Computed values

| Crystal | Symmetry | System | experimental value | Theory | Remark | Result |
|---|---|---|---|---|---|---|
| hexagonal close-packed Pd | - | - | Pd (Fm-3m): Debye temperature = 274 K (low-temperature value) | MEAM (force field) | - | θD^el 287.5 K |
| BeZnSeTe | P3m1 | (0001) in-plane biaxial strain of +0.75% | - | PBE0@PBE | - | calculated electronic band gap 2.7 eV |
| LiCuO₂ | C2/m | - | - | PET-OMAD-S+D3(BJ) (machine-learned potential) | without LO-TO splitting | highest phonon wavenumber at q = 0 (without LO–TO splitting) 649 1/cm |
| Ga3Al3P5As | Pmm2 | -1% uniaxial strain along [100] | - | HSE06@PBE | - | calculated electronic band gap 2.0 eV |
| ordered In₀.₅Al₀.₅P | P3m1 | - | - | DFT-r2SCAN | - | atomic volume 23 A^3/atom |
| GeBi₃SbS₇ | P3m1 | - | - | rVV10 | - | E_form -0.4 eV/atom |
| MnPdPtNi | Pmmm | - | - | PET-OMat-S (machine-learned potential) | - | atomic volume 14 A^3/atom |
| CsCl-type AgLa | Pm-3m | - | volume = 26.58 Å³/atom (diffraction) | DFT-PBEsol | - | atomic volume 26 A^3/atom |
| Li₂SiO₃ | Cmc2₁ | - | refractive index = 1.604 (greatest principal value) | DFT (LDA) | - | lowest Γ-point phonon frequency excluding acoustic modes (imaginary reported as negative) 206.9 1/cm; orientationally averaged electronic relative permittivity εr,∞ 2.742; isotropically averaged refractive index n(λ → ∞) 1.656 |
| h-BN | P6₃/mmc | [112̄0] axis strained uniaxially by -2% | - | DFT-PBE | doubtful | hole effective mass (harmonic mean over directions) 0.947 m₀ |
| W2ReS6O3 | Cmmm | - | - | DFT-PBEsol | - | E_form -0.6 eV/atom |
| GaAl₂As₃ | P3m1 | - | - | HSE06@PBE | - | calculated Eg (direct) 1.903 eV |
| ordered Mg₀.₅Cd₀.₂₅Zn₀.₂₅S | Pm | (010)-plane biaxial strain: +2.25%, cell clamped out of plane | - | DFT-PBEsol | - | hole effective mass (harmonic mean over directions) 0.442 m₀; strain energy 9.172 meV atom⁻¹; mean in-plane stress σ∥ (positive = tensile) 2.985 GPa |
| ordered Sn₀.₅Si₀.₅O₂ | F4̄3m | - | - | PBE+rVV10L | - | calculated electronic band gap 2.8 eV |
| InGaAlAs₃ | Cm | - | - | DFT-r2SCAN | - | hole effective mass (harmonic mean over directions) 0.154 m₀; Hill shear modulus 39.41 GPa; Young's modulus (Voigt–Reuss–Hill average) 99.10 GPa; isotropic Poisson ratio (VRH) 0.257; Vickers hardness (empirical model) 5.951 GPa |
| CeCo2Ga2 | I4/mmm | - | - | DFT-PBE | - | calculated electronic band gap 0.0 eV |